Computed values

Within DFT-r2SCAN, potassium zinc phosphide (KZnP) [P6$_3$/mmc] (biaxially strained by -1% in the (0001) plane) is found to have a computed E$_g$ of 1.29 eV.

Within rSCAN, molybdenum vanadium nitride (MoV$_4$N$_5$) [R$\bar{3}$m] (at 8 GPa) is found to have an electronic density of states near the Fermi level (within about 0.2 eV) of 0.784 states/eV per atom.

A 2D sheet of molybdenum oxide (MoO$_3$) was studied in DFT-r2SCAN, where its ionisation energy equals 8.90 eV.

Within DFT-PBE, MnFePt$_3$Ni$_3$ intermetallic [P4mm] is found to have a total magnetic moment per atom of 1.19 μB per atom.

Pt2NiCu9 [P4/mmm] was studied in DFT-r2SCAN, where its volume per atom equals 12.2 Å3/atom.

NbS2 [P-3m1] (+1% biaxial strain in the (0001) plane) was studied in PBE+D3(BJ), where its volume per atom equals 18.5 Å3/atom.

Within LDA+U, ScCu2GaO4 [P-3m1] is found to have a volume per atom of 11.5 Å3/atom.

marcasite-type RuAs2 [Pnnm] (-1.5% uniaxial strain along [010]) was studied in DFT-r2SCAN (remark: without LO-TO splitting), where its ω$_{max}$(Γ) equals 310 cm^-1.

Within vdW-DF-cx, platinum telluride (PtTe) [R$\bar{3}$m] (biaxially strained by +1.5% in the (0001) plane, cell otherwise fixed) is found to have a computed E$_g$ of 0.00 eV. Experimentally, unstrained PtTe (R-3m) has a band gap of 0 eV (a metal, no gap).

B1 InN was studied in DFT-r2SCAN, where its volume per atom equals 12.6 Å3/atom. Measurements on InN (P63mc) find a volume of 15.39 Å³/atom (diffraction).

PtCoSi4 [R-3m] was studied in LAK, where its electronic density of states near the Fermi level (within about 0.2 eV) equals 0.179 states/eV per atom.

lanthanum titanium ruthenium oxide (La$_2$TiRuO$_6$) [P4/mmm] (at 4 GPa) was studied in DFT-r2SCAN, where its volume per atom equals 12.1 Å3/atom.

EuSrVO4 [I4mm, tetragonal] (+1% uniaxial strain parallel to [100]) was studied in PET-OMat-S (machine-learned potential), where its ΔE vs. the undeformed cell equals 0.371 meV/atom and its stress along the uniaxial loading direction (positive for tension) equals 0.744 GPa.

Within DFT-PBEsol, TiSnGe2O8 [Cmmm] is found to have a volumetric mass density of 5.874 g/cm^3, a nearest-neighbor distance averaged over all atoms of 1.922 Å, a unit cell dimension a of 6.427 Å, a cell length b of 6.487 Å, a length of lattice vector c of 5.964 Å and a mean Ti-site bond distance (CN = 6) of 1.955 Å.

Within HSE06@PBE, CdNa$_2$SiO$_4$ [C222$_1$] is found to have a computed E$_g$ of 4.08 eV.

hafnium zirconium chloride (HfZrCl$_6$) [P312] (at 6 GPa) was studied in PBE+D3(BJ), where its relative change in volume ΔV/V$_0$ equals -13.91 %.